DFT results

| Compound | Symmetry | System | Functional | Remark | Result | lab value |
|---|---|---|---|---|---|---|
| zinc blende ZnO doped with 8.33% Mg on the cation sites | - | stress-free, one quasi-random Zn44Mg4O48 cell | r²SCAN+rVV10 | not checked against measurements | lattice parameter a 4.540 Å | - |
| polar orthorhombic (Pca21) ZrO2 with Sb on 18.8% of the cation sites and compensating vacancies on 4.69% of the O sites | - | stress-free, one quasi-random Zr26Sb6O61 cell | HSE06 | not checked against measurements | lattice parameter a 5.357 Å; unit-cell dimension along the b axis 5.103 Å; lattice parameter c 5.143 Å | - |
| L21 AlHfPd2 | - | - | RPBE | the lattice has imaginary phonons at 295 K in one or more functionals | lattice parameter a 6.479 Å | a = 6.373 Å (polycrystal, powder X-ray diffraction) |
| polar orthorhombic ZrO2 (space group Pca2_1) with 12.5% of the cations replaced by La and 12.5% by Ta | - | stress-free, one quasi-random Zr24La4Ta4O64 cell | r²SCAN+rVV10 | not checked against measurements; the polar phase is strongly distorted | lattice parameter a 5.361 Å; unit-cell dimension along the b axis 5.124 Å; lattice parameter c 5.175 Å | - |
| a (001) superlattice of rutile TiO2 and HfO2 | - | 3 and 1 cation planes in turn, stress-free, space group Imma, the ideal rutile cell's axes a ≤ b | r²SCAN+rVV10 | not checked against measurements | lattice parameter a 4.653 Å; length of lattice vector b 4.653 Å; c 3.028 Å; unit-cell volume per formula unit (V/Z) 32.77 Å³; largest deviation of α, β or γ from 90° 1.1 ° | - |
| Sc-alloyed layered hexagonal GaN (buckling fixed at zero) with an overall Sc cation fraction of 33.3% and layer-by-layer dopant filling of contiguous basal planes | - | stress-free, Ga32Sc16N48 cell | PBEsol | - | lattice parameter a 3.485 Å; lattice parameter c 4.448 Å | - |
| polar orthorhombic Hf0.5Zr0.5O2 (space group Pca2₁) | - | (001) film at +3% biaxial strain, one quasi-random Hf16Zr16O64 cell | r²SCAN+rVV10 | not checked against measurements | lattice parameter a 5.408 Å; unit-cell dimension along the b axis 5.191 Å; lattice parameter c 4.983 Å | - |
| RP Ba2ZrO4 | - | (001) film at -2% biaxial strain, space group Cmce, the ideal Ruddlesden-Popper cell's axes a ≤ b | LDA | not checked against measurements | lattice parameter a 4.058 Å; length of lattice vector b 4.058 Å; c 13.430 Å; unit-cell volume per formula unit (V/Z) 110.60 Å³; average cation–anion–cation bond angle between linked octahedra 172.9 ° | - |
| wurtzite-type AlN with magnesium substituted on 12.5% and titanium on 12.5% of the cation sites | - | stress-free, one quasi-random Al36Mg6Ti6N48 cell | r²SCAN+rVV10 | not checked against measurements | lattice parameter a 3.169 Å; lattice parameter c 4.984 Å | - |
| planar-constrained hexagonal h-GaN with 8.33% of the cations replaced by Sc | - | clamped to the wurtzite phase's (0001) plane at -2% biaxial strain, one quasi-random Ga44Sc4N48 cell | r2SCAN | not checked against measurements | lattice parameter a 3.148 Å; lattice parameter c 5.597 Å | - |
| BaTiO3 perovskite | - | (001) film clamped to the lattice of SrRuO3, space group P4mm, pseudocubic axes a ≤ b | PBEsol | not checked against measurements | lattice parameter a 3.900 Å; length of lattice vector b 3.900 Å; c 4.132 Å; unit-cell volume per formula unit (V/Z) 62.85 Å³; average cation–anion–cation bond angle between linked octahedra 172.9 ° | - |
| half-Heusler MgAuSn | F-43m | - | RPBE | - | lattice parameter a 6.5785 Å | a = 6.41 Å (diffraction) |
| D022 tantalum trialuminide | - | - | RPBE | - | lattice parameter a 3.883 Å; c 8.614 Å | a = 3.842, c = 8.553 Å (diffraction) |
| half-Heusler SnCuMg | - | - | PBEsol | - | lattice parameter a 6.154 Å | a = 6.22 Å |
| wurtzite AlN with B on 6.25% of the cation sites | - | stress-free, one quasi-random Al45B3N48 cell | r2SCAN | not checked against measurements | lattice parameter a 3.075 Å; lattice parameter c 4.931 Å | - |
| the 180° domain wall on (10-10) in wurtzite Al0.667Y0.333N | - | the zigzag inversion boundary IDB*, one random arrangement of 216 sites | r²SCAN+rVV10 | - | single-domain lattice constant a 3.351 Å; c-axis lattice parameter (single domain) 5.145 Å | - |